First-principles data

TiMoSi4 in P21/m; DFT (PBEsol); average volume per atom 14.0 Å³ per atom
SnPt2SSe5, two-dimensional crystal, in-plane uniaxial ε = -0.5%, ⊥ shortest lattice translation; DFT (PBE) (remark: doubtful: the k-points may have missed a band edge, or a crossing of bands); conduction band minimum below the vacuum level 4.58 eV
CuO in P42/mmc; r2SCAN meta-GGA; N(E) within ~0.2 eV of EF 0.538 states/eV per atom; average band velocity magnitude at EF 3.071 10⁵ m/s
VSi5C6 in P3m1, #156; RPBE (remark: doubtful: it includes the strain energy of another functional's geometry); formation enthalpy -0.12 eV atom⁻¹
PtNi3GeSi3 in Pm, -2.4% biaxial strain in the (001) plane; DFT (PBE); calculated VBM–CBM gap 0.00 eV
Ta2O5 in Cmmm, #65, -1% axial strain in the [010] direction; PET-OMAD-S (machine-learned potential); average volume per atom 13.7 Å³ per atom; vs observed: unstrained Ta2O5 (Pmmm): volume = 12.73 Å³/atom (diffraction)
CuGaAsCl in I2_12_12_1, #24; r2SCAN meta-GGA; calculated minimum direct band gap 0.636 eV
AlGaN2 in P4/mmm, #123, -0.5% axial strain in the [110] direction; PBE+D3(BJ) (remark: without LO-TO splitting); highest optical phonon frequency at Γ 647 cm⁻¹
Al4PAs2Sb in Pmm2, #25; MACE-MPA-0 (machine-learned potential); average volume per atom 24.0 Å³ per atom
PdPtCo2O4 in C2/m, #12, +3% (100) biaxial strain; RPBE; N(E) within ~0.2 eV of EF 0.157 states/eV per atom
HgF2 in Fm-3m, #225, under 2.5 GPa pressure; DFT (PBEsol); softest optical mode frequency at q = 0 (negative if unstable) 202.6 cm⁻¹; refractive index difference ne − no 0.000
CuV2O6 in P-1, #2, biaxially strained by +1.5% in the (010) plane, cell otherwise fixed; DFT (PBEsol) (remark: doubtful); average in-plane stress (σxx + σyy)/2 (tensile > 0) 3.206 GPa